tetragonal TaCoNiSi₂ (#119) / PET-OMat-S (machine-learned potential) (remark: without LO-TO splitting) / top zone-centre optical mode: 541 cm⁻¹
orthorhombic indium oxyfluoride (InOF) (#70), +2.25% shear, axes [100] and [010] / PET-OMat-S (machine-learned potential) (remark: without LO-TO splitting) / top zone-centre optical mode: 579 cm⁻¹
rhombohedral ordered In₀.₅Ga₀.₅S (#160) / PBE+D3(BJ) (remark: without LO-TO splitting) / top zone-centre optical mode: 323 cm⁻¹
monoclinic ordered Si₀.₅Ge₂.₅P₄ (#6) / PET-OMAD-S (machine-learned potential) (remark: without LO-TO splitting) / top zone-centre optical mode: 504 cm⁻¹
Ge2STe (P4/mmm) / DFT-r2SCAN (remark: without LO-TO splitting) / top zone-centre optical mode: 112 cm⁻¹
tetragonal BaNbPO₂ (#123) / MACE-MPA-0 (machine-learned potential) (remark: without LO-TO splitting) / top zone-centre optical mode: 319 cm⁻¹
K2Sb2Al2O7 (P-3m1), +3.6% shear strain between [1-100] and [0001] / r²SCAN+D3(BJ)-ATM (remark: without LO-TO splitting) / top zone-centre optical mode: 1012 cm⁻¹
tetragonal Ba₂PbWO₆ (#87) / SevenNet-0 (machine-learned potential) (remark: without LO-TO splitting) / top zone-centre optical mode: 757 cm⁻¹
hexagonal ordered Sn₀.₅Ge₀.₅ (#186), -2.4% axial strain in the [0001] direction / MACE-MPA-0 (machine-learned potential) (remark: without LO-TO splitting) / top zone-centre optical mode: 194 cm⁻¹
rhombohedral VCr₃Si₄ (#146) / PET-OMat-S (machine-learned potential) (remark: without LO-TO splitting) / top zone-centre optical mode: 466 cm⁻¹
orthorhombic Mg₁₄ZnIn (#38) / PET-OMat-S (machine-learned potential) (remark: without LO-TO splitting) / top zone-centre optical mode: 257 cm⁻¹
orthorhombic LiNi₃Cu₃Sn (#38) / SevenNet-0 (machine-learned potential) (remark: without LO-TO splitting) / top zone-centre optical mode: 369 cm⁻¹
trigonal Nb₂WCN₂ (#156) / SevenNet-0 (machine-learned potential) (remark: without LO-TO splitting) / top zone-centre optical mode: 678 cm⁻¹
trigonal ordered Cd₀.₅Hg₀.₅S (#156), (10-10) plane strained biaxially by -3.6% / DFT-PBE (remark: without LO-TO splitting) / top zone-centre optical mode: 302 cm⁻¹
GeSi4C5 (Imm2) / PET-MAD-S 1.6 (machine-learned potential) (remark: without LO-TO splitting) / top zone-centre optical mode: 869 cm⁻¹
trigonal SnSi₅ (#156) / DFT-r2SCAN (remark: without LO-TO splitting) / top zone-centre optical mode: 493 cm⁻¹
GaN, sheet / PBEsol+D3 (remark: without LO-TO splitting) / top zone-centre optical mode: 774 cm⁻¹
CaRuO2Te (P4/mmm) / SevenNet-l3i5 (machine-learned potential) (remark: without LO-TO splitting) / top zone-centre optical mode: 423 cm⁻¹
rhombohedral LaCo₃B₄O₁₂ (#155) / SevenNet-0 (machine-learned potential) (remark: without LO-TO splitting) / top zone-centre optical mode: 1122 cm⁻¹
orthorhombic TaSbO₅ (#38) / DFT-PBE (remark: without LO-TO splitting) / top zone-centre optical mode: 845 cm⁻¹
hexagonal Na3P (P63/mmc), on the lattice of Na3As / SevenNet-0 (machine-learned potential) (remark: without LO-TO splitting) / top zone-centre optical mode: 204 cm⁻¹
zhangpeishanite (BaFCl) / DFT-r2SCAN (remark: without LO-TO splitting) / top zone-centre optical mode: 286 cm⁻¹
perovskite cesium cadmium fluoride / DFT-PBE (remark: without LO-TO splitting) / top zone-centre optical mode: 341 cm⁻¹
HgZnSe2 (P3m1), -1% uniaxial strain along [0001] / Stillinger-Weber (force field) (remark: without LO-TO splitting) / top zone-centre optical mode: 319 cm⁻¹
V2WTa (Fm-3m) / DFT-PBEsol (remark: without LO-TO splitting) / top zone-centre optical mode: 263 cm⁻¹
rhombohedral GeBi₂Te₄ (#166), under an applied pressure of 2 GPa / GFN1-xTB (tight binding) (remark: without LO-TO splitting) / top zone-centre optical mode: 180 cm⁻¹ [observed: GeBi2Te4 (R-3m) at ambient pressure: highest zone-centre phonon = 159.8 cm⁻¹ (single crystal, 4 K, Raman scattering)]
Mo2C (Pbcn) / CHGNet 0.3.0 (machine-learned potential) (remark: without LO-TO splitting) / top zone-centre optical mode: 537 cm⁻¹
rhombohedral indium sulfide (In₂S₃) (#166), (0001) plane strained biaxially by -0.75% / PBE+D3(BJ) (remark: without LO-TO splitting) / top zone-centre optical mode: 293 cm⁻¹ [observed: unstrained In2S3 (tetragonal defect spinel, I41/amd): highest zone-centre phonon = 367 cm⁻¹ (Raman scattering)]
rock-salt yttrium phosphide / DFT-PBEsol (remark: without LO-TO splitting) / top zone-centre optical mode: 256 cm⁻¹
monoclinic Sr₃Zr₃Co₂Ni₂ (#8) / PET-OMat-S (machine-learned potential) (remark: without LO-TO splitting) / top zone-centre optical mode: 236 cm⁻¹
cubic perovskite BaMoO₃ (#221), under an applied pressure of 5 GPa / DFT-r2SCAN (remark: without LO-TO splitting) / top zone-centre optical mode: 569 cm⁻¹
rock-salt cesium fluoride, (001) plane strained biaxially by +4.5% / DFT-PBEsol (remark: without LO-TO splitting) / top zone-centre optical mode: 146 cm⁻¹ [observed: CsF (Fm-3m): highest zone-centre phonon = 127 cm⁻¹ (film, far-infrared transmission)]